{"compound": "NbCuO3", "space_group": "No. 14", "system": "ε_biax = -2% in the (001) plane", "method": "r²SCAN", "volume [Å^3/atom]": 11, "lab value": "unstrained NbCuO3 (C2/m): volume 13.54 Å³/atom (diffraction)"}
{"compound": "Li6UO6", "space_group": "R-3m", "method": "PBEsol+U+SOC", "volume [Å^3/atom]": 11, "lab value": "volume 11.35 Å³/atom (diffraction)"}
{"compound": "Mo3V3Si2", "space_group": "No. 155", "method": "HSE06", "volume [Å^3/atom]": 13}
{"compound": "Sc2GeN", "space_group": "P63/mmc", "method": "MACE-MPA-0 (machine-learned potential)", "volume [Å^3/atom]": 15}
{"compound": "AlLaSe2", "space_group": "No. 8", "method": "PET-OMat-S (machine-learned potential)", "volume [Å^3/atom]": 25}
{"compound": "1T-PtSe2", "space_group": "P-3m1", "method": "LDA", "remark": "doubtful: it relaxed to a cell whose proportions differ from the given one's by over 8%", "volume [Å^3/atom]": 19, "lab value": "volume 20.18 Å³/atom (diffraction)"}
{"compound": "Ga2Ir2La", "space_group": "No. 129", "method": "r²SCAN", "volume [Å^3/atom]": 19}
{"compound": "IrV3TiZr", "space_group": "No. 160", "method": "GGA-PBEsol", "volume [Å^3/atom]": 15}
{"compound": "Pd5Ag3", "space_group": "No. 44", "method": "LDA", "volume [Å^3/atom]": 15}
{"compound": "Nb2Mo2CN3", "space_group": "P3m1", "method": "r²SCAN", "volume [Å^3/atom]": 11}
{"compound": "RuS2", "space_group": "P42/mnm", "method": "OFR2", "volume [Å^3/atom]": 17, "lab value": "RuS2 (Pa-3): volume 14.72 Å³/atom (diffraction)"}
{"compound": "RbSbV2O6", "space_group": "No. 121", "system": "under 9 GPa", "method": "SevenNet-0 (machine-learned potential)", "volume [Å^3/atom]": 11}
{"compound": "LiNbRhGa", "space_group": "F-43m", "method": "r2SCAN0", "volume [Å^3/atom]": 14}
{"compound": "ZrMn2Pd9", "space_group": "P4/mmm", "system": "-1.2% uniaxial strain along [100]", "method": "PET-OMat-S (machine-learned potential)", "volume [Å^3/atom]": 15}
{"compound": "Ga2Pd9Hf", "space_group": "No. 123", "method": "r²SCAN", "volume [Å^3/atom]": 15}
{"compound": "SnPdTeSe3", "space_group": "No. 4", "system": "ε_[010] = +1%, uniaxial", "method": "GGA-PBEsol", "volume [Å^3/atom]": 25}
{"compound": "SnInPd4Mn2", "space_group": "No. 166", "system": "alternating spin-up and spin-down (10-10) planes", "method": "GGA-PBEsol", "volume [Å^3/atom]": 16}
{"compound": "Al2InSc3N6", "space_group": "No. 38", "method": "HSE06", "volume [Å^3/atom]": 11}
{"compound": "Br", "space_group": "No. 87", "method": "PET-MAD-S 1.6+D3(BJ) (machine-learned potential)", "volume [Å^3/atom]": 35, "lab value": "Br (Cmce): volume 33.99 Å³/atom (250 K, diffraction)"}
{"compound": "Cd6Hg2S7Se", "space_group": "No. 156", "method": "Stillinger-Weber (force field)", "volume [Å^3/atom]": 25}
{"compound": "MnCuIn2S4", "space_group": "No. 42", "method": "MACE-MPA-0 (machine-learned potential)", "volume [Å^3/atom]": 23}
{"compound": "Au2La3", "space_group": "No. 139", "method": "r2SCAN+SOC", "volume [Å^3/atom]": 28}
{"compound": "C12H12S4", "space_group": "P21/c", "method": "rVV10", "remark": "doubtful: the cell isn't fully relaxed", "volume [Å^3/atom]": 10, "lab value": "volume 10.66 Å³/atom (296 K, diffraction)"}
{"compound": "KPH", "space_group": "P1", "method": "GGA-PBEsol", "remark": "doubtful: two programs disagree under PBEsol", "volume [Å^3/atom]": 24}